DFT results

1. tetragonal Cs2SnCl2At2 (space group No. 139), at p = 1 GPa: mTASK harmonic mean of the directional hole effective masses 0.308 m₀
2. trigonal NbMo2S3Se3 (space group No. 156): SCAN+rVV10 electronic density of states near the Fermi level (within about 0.2 eV) 0.300 states/eV per atom
3. rhombohedral silver indium diselenide (AgInSe2) (space group No. 166), under uniaxial strain of +2% in the [11-20] direction: DFT-r2SCAN a 3.968 angstrom, c-axis length 19.77 angstrom, theoretical density 6.948 g/cm³, average distance from each atom to its closest neighbor 2.769 angstrom, shortest bond length from In to its first coordination sphere 2.742 angstrom, first-shell In bond distance (max.) 2.822 angstrom; vs lab value: AgInSe2 (α-NaFeO2 type, R-3m): a = 3.947, c = 19.884 Å (300 K, high-pressure phase, metastable at 1 bar); unstrained AgInSe2 (chalcopyrite, I-42d): density = 5.81 g/cm³ (X-ray)
4. Ni3Zn2PtCu9 (space group Cm): PET-OMat-S (machine-learned potential) cell volume per atom 12.1 Å³ per atom
5. CoAu2PdIn (space group P3m1): DFT-PBEsol enthalpy of formation 0.10 eV per atom
6. tetragonal Ba3ZnAs2O (space group No. 123): DFT-HSE06 enthalpy of formation -1.36 eV per atom
7. tetrataenite (FeNi), at p = 4 GPa: SevenNet-0 (machine-learned potential) softest optical mode frequency at q = 0 (negative if unstable) 180.2 cm⁻¹
8. rhombohedral MgGe3S2Se2 (space group No. 166): DFT-r2SCAN harmonic mean of the directional hole effective masses 0.159 m₀
9. stibnite Sb2S3 (space group Pnma), -0.75% biaxial strain in the (100) plane: r2SCAN+D3(BJ) harmonic mean of the directional hole effective masses 0.699 m₀, energy relative to the unstrained structure 0.824 meV per atom, average in-plane stress (tensile positive) -0.679 GPa
10. trigonal SrSbAsO6 (space group No. 163): DFT-PBEsol (remark: doubtful) harmonic mean of the directional hole effective masses 4.403 m₀
11. C4H5N3O2 (space group P1), at 4 GPa: r2SCAN+D3(BJ) a 3.476 angstrom, unit-cell edge length b 5.398 angstrom, c-axis length 6.087 angstrom, theoretical density 1.904 g/cm³, average distance from each atom to its closest neighbor 1.168 angstrom, shortest bond length from H to its first coordination sphere 1.076 angstrom; vs lab value: C4H5N3O2 (P1): a = 3.898, b = 5.723, c = 6.267 Å (single crystal, 104.8 K, single-crystal X-ray diffraction, on the paper's own axes)
12. triclinic PdS2Br6 (space group No. 2), in the unit cell of PdSe2Br6: rSCAN conduction-band effective mass 1.75 m₀
13. orthorhombic MnIrO4 (space group No. 26): rVV10 electronic density of states near the Fermi level (within about 0.4 eV) 0.492 states/eV per atom, maximum site-projected spin moment 2.621 μ_B
14. monoclinic Co3Ni7 (space group No. 12): PET-OMat-S (machine-learned potential) cell volume per atom 10.8 Å³ per atom
15. rhombohedral AgTlO2 (space group No. 166), biaxially strained by +1.2% in the (11-20) plane: DFT-HSE06 (remark: doubtful) theoretical minimum direct energy gap 0.658 eV
16. monoclinic Rb2CaMgSb2 (space group No. 11): DFT-r2SCAN ΔE relative to the P-4m2 configuration 6.322 meV per atom